Simulation summary

| Crystal | Space group | observed | Theory | Cell volume per atom [A^3/atom] |
|---|---|---|---|---|
| MgZn3Se2Te2 | Cm | - | PET-OMAD-S (machine-learned potential) | 26 |
| antiperovskite Ca3SnO | Pm-3m | volume 22.59 Å³/atom (diffraction) | LDA | 21 |
| GaAl3N2Sb2 | P-4m2 | - | PET-MAD-S 1.6 (machine-learned potential) | 18 |
| AlSnO3 | P-31m | - | GGA-PBEsol | 14 |